First-principles data

LuGa3 in P63/mmc, (10-11) surface | r2SCAN+rVV10 | E_vac − E_F: 4.21 eV
triclinic La8LuSc7SbAsSe12S8Br2 in P1 | DFT (r2SCAN) | net magnetic moment μ: 0.00 μ_B/atom
rhombohedral K4Li3Tl2Ga3F18 in R-3m | DFT (r2SCAN) | compression modulus: 51 GPa
cubic chromium diselenide in Fd-3m | r2SCAN+rVV10 | compression modulus: 49 GPa
tetragonal BaAc4P4S in I4/m | the study of doping limits (r2SCAN, against HSE06's band edges) | Fermi-level limit for hole doping, measured upward from the top of the valence band: 0.74 eV | upper limit of the Fermi level under n-type doping, measured down from the CBM: -0.57 eV
tetragonal iron rhodium in P4/nmm | DFT (r2SCAN) | shear modulus G: 89 GPa | Young's modulus E: 233 GPa [experiment: FeRh (Pm-3m): Young's modulus = 170 GPa (measured Young's modulus)]
monoclinic yttrium phosphate in P2_1/c | hybrid DFT (HSE06) | calculated band gap E_g: 7.66 eV [experiment: YPO4 (I41/amd): optical gap = 8.55 eV (powder, 7 K, exciton peak in VUV luminescence excitation spectrum)]
tetragonal calcium carbide in I4/mmm | DFT (r2SCAN) | theoretical density: 2.23 g cm⁻³ | cohesive energy per atom: 5.91 eV per atom [experiment: density = 2.22 g/cm³ (specific gravity)]
tetragonal CdZnSn2N4(110) surface in I-4 | r2SCAN+rVV10 | surface energy per unit area: 1.78 J/m2
Ba2SrO2(O2) in P4/nmm | DFT (r2SCAN) | high-frequency dielectric constant: 3.65 | lowest zone-center optical phonon frequency: 39 cm⁻¹ | highest Γ-point phonon frequency including LO–TO splitting: 936 cm⁻¹
triclinic PbHf4Zr3O16(111) surface in P1 | DFT (r2SCAN) (remark: may be polar) | surface energy per unit area: 1.43 J/m2
hexagonal InNbW3Se8 in P6_3/mmc, face: (0 0 1) | DFT (r2SCAN) | fractional area of the dominant set of symmetry-equivalent faces on the Wulff polyhedron: 85 % | flatness of the crystal's equilibrium form: 10.58 | crystal elongation from the Wulff construction: 1 | {0001} Wulff area fraction: 85 %
tetragonal Cs2Ba2Ca3H8S2 in I4/mmm | DFT (r2SCAN) | volume per atom: 21.4 Å³ per atom
monoclinic PaHfO4 in P2/c | DFT (r2SCAN) | volume per atom: 13.3 Å³ per atom
orthorhombic LuZrN2 in Pmma | DFT (r2SCAN) | shear modulus G: 166 GPa | Young's modulus E: 398 GPa
rhombohedral YSiTe3 in R-3 | DFT (r2SCAN) | optical dielectric constant calculated with r2SCAN: 7.96
C36 TaZn2 | DFT (r2SCAN) | net magnetic moment μ: 0.00 μ_B/atom
ZrO2 in Pbca | DFT (r2SCAN) | shear modulus G: 70 GPa | Young's modulus E: 186 GPa [experiment: ZrO2 (P21/c): Young's modulus = 244 GPa (powder, compiled measurements extrapolated to zero porosity); ZrO2 (baddeleyite, P21/c): shear modulus = 97 GPa]
ZrPt5Si in P4/mmm | DFT (r2SCAN) | volume per atom: 15.9 Å³ per atom
orthorhombic Cr2IrPt in Cmcm | DFT (r2SCAN) | net magnetic moment μ: 0.00 μ_B/atom
trigonal Mg5Ti2Nb2C3O6 in P-3m1 | DFT (r2SCAN) | theoretical density: 4.93 g cm⁻³ | decomposition energy (negative if stable): 36 meV per atom | cohesive energy per atom: 6.14 eV per atom | Fermi-level density of states: 0.13 per eV per atom
triclinic PbCdZn4BeIn8Se20 in P1 | r2SCAN+rVV10 | volume per atom: 26.6 Å³ per atom
rhombohedral NaHf2Be3 in R-3m | DFT (r2SCAN) | net magnetic moment μ: 0.00 μ_B/atom
tetragonal AlPaBr4Cl4 in I-4 | hybrid DFT (HSE06) | calculated direct band gap: 3.55 eV
orthorhombic Hf6N in Pmma | DFT (r2SCAN) | compression modulus: 133 GPa
trigonal NaY2S3(01-12) surface in P-3m1 | DFT (r2SCAN) | surface energy per unit area: 0.57 J/m2
hexagonal palladium(II) selenide in P6_3/mmc | DFT (r2SCAN) | volume per atom: 18.4 Å³ per atom [experiment: PdSe (P42/mbc): volume = 19.50 Å³/atom (153 K, diffraction)]
Ba3VSe5 in P-3c1 | hybrid DFT (HSE06) | calculated band gap E_g: 0.51 eV
cubic Cu6MgO8 in Fm-3m | DFT (r2SCAN) | calculated band gap E_g: 0.00 eV
orthorhombic Bi6CuZr6S19Cl5 in Pmn2_1 | r2SCAN+rVV10 | net magnetic moment μ: 0.00 μ_B/atom
hexagonal Cu3Sc2AlO6 in P6_322 | DFT (r2SCAN) | E_f: -2.46 eV per atom
triclinic YBiSc2(BO3)4 in P1 | HSEsol | net magnetic moment μ: 0.00 μ_B/atom